| crystal | space group | case | experiment | functional | remark | mean atomic volume [Å3/atom] |
|---|---|---|---|---|---|---|
| tetragonal Sc5PdGa4 | P4/mmm | - | - | HSE12+SOC | - | 18.6 |
| V3AlN | Cmcm | - | - | HSE06 | - | 11.7 |
| tetragonal BeCu2GeSe4 | I-4 | - | - | PBEsol | - | 19.9 |
| rhombohedral Ga5Al2P3Sb4 | R3m | - | - | r2SCAN | - | 25.1 |
| hexagonal Na2TaVS4 | P-6 | - | - | MS0 | - | 17.0 |
| monoclinic HfNbGaC | Pm | - | - | r2SCAN | - | 15.2 |
| tetragonal ThCuSbO | P4/nmm | - | - | r2SCAN | - | 18.8 |
| LaAu | Pm-3m | - | - | optB88-vdW | - | 26.2 |
| CdHg4Se2Te3 | C2/m | at 1.5 GPa | - | r2SCAN | - | 26.0 |
| tetragonal Sc4TiCd5 | P4/mmm | -1% biaxial strain in the (110) plane | - | r2SCAN | doubtful | 20.9 |
| trigonal Na2PbMnP2O8 | P-3m1 | - | - | PBEsol | - | 12.2 |
| tetragonal Mg3LaZr2 | P4/mmm | - | - | r2SCAN | - | 24.5 |
| orthorhombic Ba3SrZr2S4Te4 | Amm2 | - | - | SevenNet-l3i5 (machine-learned potential) | - | 31.4 |
| PtNi7 | Cmmm | +1.6% biaxial strain in the (001) plane | - | MEAM (force field) | - | 11.6 |
| tetragonal TaNb4Mo5 | P4/mmm | - | - | r2SCAN | - | 16.7 |
| monoclinic La4CoAg2 | C2/m | at 2 GPa | - | PBEsol | - | 25.2 |
| GeSi5 | P2/c | +3% biaxial strain in the (001) plane | - | MACE-MPA-0 (machine-learned potential) | - | 21.5 |
| orthorhombic InCu5Sn2 | Pmm2 | - | - | SevenNet-l3i5 (machine-learned potential) | - | 16.6 |
| orthorhombic HfNb2Ga4 | Immm | - | - | r2SCAN | - | 16.8 |
| rhombohedral MgB2GeO6 | R-3 | - | - | TPSS | - | 8.8 |
| cubic HfOS (hafnium oxysulfide) | P213 | +3% uniaxial strain along [001] | - | r2SCAN | - | 15.4 |
| triclinic C6H2B2Cl2O4 | P-1 | at 4 GPa | C6H2B2Cl2O4 (P-1) at ambient pressure: volume = 13.04 Å³/atom (100 K, diffraction) | LDA | - | 10.1 |
| tetragonal UNiC2 | P4/nmm | - | - | r2SCAN | doubtful | 11.2 |
| Ag3AuS2 | R32 | - | Ag3AuS2 (P4132): volume = 19.13 Å³/atom (diffraction) | SG4 | - | 22.8 |
| Hf4C2GeZn | P-6m2 | - | - | PBEsol | - | 15.7 |
| trigonal Nb6C5N | P-31m | -1.5% biaxial strain in the (0001) plane | - | PBEsol | - | 10.7 |
| tetragonal LaScAl2O6 | P4/mmm | - | - | CHGNet 0.3.0 (machine-learned potential) | - | 10.3 |
| beta-MoGe2 | I4/mmm | - | MoGe2 (Pnma): volume = 15.65 Å³/atom (diffraction) | PBEsol | - | 14.8 |
| monoclinic Ga6PAs5 | C2 | +1% uniaxial strain along [100] | - | SevenNet-0 (machine-learned potential) | - | 23.3 |
| tetragonal Ni9GeSb2 | P4/mmm | -3% uniaxial strain along [001] | - | PBEsol | - | 11.9 |
| monoclinic Y4GeSe3 | P2/c | - | - | r2SCAN | - | 24.5 |
| rhombohedral Sn3NO4F3 | R3 | - | - | HSE06 | - | 18.5 |